Computed values

| compound | space group | case | functional | remark | result | measured |
|---|---|---|---|---|---|---|
| NiMnFe₂ | P2/m, No. 10 | - | DFT-LDA | - | average DOS within approximately ±0.2 eV of the Fermi level 1.456 states/eV per atom; ⟨v_F⟩ 2.443 10⁵ m/s; spin polarization near the Fermi level 5.56 %; highest spin magnetic moment among all atomic sites 1.228 μB | - |
| rutile-type nickel fluoride | - | - | SevenNet-l3i5 (machine-learned potential) | - | K_0 118 GPa | bulk modulus = 119 GPa |
| MgO (magnesium oxide) | P4₂/mnm, No. 136 | - | PET-MAD-S 1.6 (machine-learned potential) | - | Voigt–Reuss–Hill shear modulus 41.81 GPa; E_Hill 111.7 GPa; elastic stiffness constant C11 132.8 GPa; elastic stiffness constant C12 93.07 GPa; elastic stiffness constant C13 96.11 GPa; elastic stiffness constant C33 214.8 GPa | MgO (Fm-3m): shear modulus = 130 GPa, Young's modulus = 310 GPa (ceramic, 298 K) |
| Gd₂MgGe₂ | P4/mbm, No. 127 | +0.5% isotropic strain within the (100) plane | DFT (PBEsol) | - | average DOS within approximately ±0.2 eV of the Fermi level 0.342 states/eV per atom; spin polarization near the Fermi level -4.95 %; highest spin magnetic moment among all atomic sites 6.822 μB; energy difference ΔE with respect to the unstrained lattice 0.431 meV per atom; mean in-plane stress σ_∥ (positive = tensile) 0.721 GPa | - |
| CdCaCl₄ | - | sheet, -3% in-plane uniaxial strain perpendicular to the shortest lattice vector | PET-OMat-S (machine-learned potential) | - | energy difference ΔE with respect to the unstrained lattice 2.887 meV per atom; uniaxial stress as force per unit width (positive for tension) -0.671 N/m | - |
| ordered EuGa₀.₅Al₁.₅ | R3̄m, No. 166 | -0.75% isotropic strain within the (0001) plane | DFT (PBEsol) | doubtful | average DOS within approximately ±0.2 eV of the Fermi level 1.182 states/eV per atom; spin polarization near the Fermi level 64.64 % | - |
| Al₅CoNbTi | P4/mmm, No. 123 | - | RPBE | - | V/N 15.5 Å³ per atom | - |
| Sc₂NF₂Br | P6̄m2, No. 187 | - | PET-MAD-S 1.6 (machine-learned potential) | - | elastic stiffness constant C44 29.38 GPa | - |
| Ca₂SbH | P6̄m2, No. 187 | P = 6 GPa | DFT-LDA | - | electron effective mass m* 1.20 m_e | - |
| 6H-Ru₂Ba₃LiO₉ | - | - | DFT (PBE) | not the ground state; doubtful | average DOS within approximately ±0.4 eV of the Fermi level 0.374 states/eV per atom; highest spin magnetic moment among all atomic sites 1.127 μB | - |
| AuCa₂N | Fm3̄m, No. 225 | P = 5 GPa | DFT (PBEsol) | doubtful: the gap is so narrow that the bands may be inverted | electron effective mass m* 0.13 m_e | - |
| KCuCl2 | P4/mmm | - | PW91 | - | calculated direct gap E_g,dir 0.833 eV | - |
| Ba₂FeNbO₆ (barium iron niobate) | Amm2, No. 38 | -1% isotropic strain within the (001) plane | DFT (PBE) | - | distance from iron to the furthest atom in its first coordination sphere 2.228 angstrom; out-of-plane strain ε_⊥ for the (001) orientation 0.410 % | - |
| Ga2Te5 | I4/m | - | PET-OMat-S (machine-learned potential) | - | V/N 34.0 Å³ per atom | - |
| Ag | Im-3m | - | r2SCAN meta-GGA | - | average DOS within approximately ±0.2 eV of the Fermi level 0.266 states/eV per atom; ⟨v_F⟩ 14.46 10⁵ m/s | - |
| Pt3In7 | Im-3m | - | PET-OMAD-S (machine-learned potential) | - | V/N 21.1 Å³ per atom | volume = 20.95 Å³/atom (293 K, diffraction) |